| formula | space group | system | functional | remark | volume [Å³ per atom] | experiment |
|---|---|---|---|---|---|---|
| Pt2CdGa2 | P-3m1 | - | DFT-PBEsol | - | 17.4 | - |
| Hg$_{2}$Cd$_{2}$Mg$_{2}$TeS$_{5}$ | C2 | - | DFT-PBEsol | - | 25.6 | - |
| Zr3CuAu5Al3 | Imm2 | - | N12 | - | 17.3 | - |
| CsCdBi | P4/nmm | - | DFT-r2SCAN | - | 39.3 | - |
| WTi$_{3}$ | Pm$\bar{3}$n | - | DFT-PBEsol | - | 16.1 | - |
| Sc$_{2}$O$_{2}$S | Immm | - | DFT-r2SCAN | - | 15.7 | Sc2O2S (P63/mmc): volume 13.43 Å³/atom (diffraction) |
| Mg$_{4}$AuZr | P6/mmm | - | DFT-PBEsol | - | 19.6 | - |
| ordered Zn$_{0.5}$Hg$_{0.5}$Se$_{0.25}$Te$_{0.75}$ | P3m1 | (10$\bar{1}$0) biaxial strain, ε = -2.4% | WC | - | 29.1 | - |
| SbInO$_{3}$ | R3c | - | HSE12s | doubtful | 15.6 | - |
| H | I4/mmm | external pressure of 3 GPa | rVV10 | doubtful: two programs disagree under rVV10 | 6.8 | - |
| TiGaSi | Cmcm | -0.8% uniaxial strain along [010] | DFT-HSE06 | - | 14.8 | - |
| Cs$_{4}$H$_{4}$S$_{2}$TeSe | Cm | - | DFT-HSE06 | - | 35.5 | - |
| ordered Mg$_{0.5}$Zn$_{0.5}$Te | P$\bar{4}$m2 | 1/1 SL | DFT-r2SCAN | - | 31.2 | - |
| Au$_{2}$LaCaAs$_{2}$ | P$\bar{3}$m1 | - | DFT (LDA) | - | 22.0 | - |
| 4H-Ge | P6$_{3}$/mmc | ε_[11$\bar{2}$0] = -0.8%, uniaxial | Tersoff (force field) | - | 22.5 | unstrained Ge (Fd-3m): volume 22.63 Å³/atom (298 K, diffraction) |
| HfSSe | P3m1 | - | rVV10 | - | 24.1 | - |
| Li$_{4}$NaNBr$_{2}$ | R$\bar{3}$m | - | PBE0-1/3 | - | 16.4 | - |
| AlSc$_{5}$N$_{6}$ | P2/m | - | DFT-r2SCAN | - | 11.0 | - |
| Mo$_{8}$W | I4/mmm | (100) biaxial strain, ε = +1.2% | DFT-r2SCAN | - | 15.9 | - |
| YSeF | P4/nmm | - | SevenNet-0 (machine-learned potential) | - | 18.0 | YSeF (Pnma): volume 21.28 Å³/atom (diffraction) |
| Al$_{6}$OsFe$_{2}$Ti$_{2}$Hf | Cm | - | MACE-MPA-0 (machine-learned potential) | - | 14.5 | - |
| Zr$_{3}$SiC | Pm$\bar{3}$m | - | OFR2 | - | 17.6 | - |
| Zn$_{2}$CdSeTe$_{2}$ | P3m1 | - | DFT-r2SCAN | - | 28.7 | - |
| CrV$_{3}$Ta$_{2}$ | R$\bar{3}$m | - | DFT-HSE06 | - | 14.5 | - |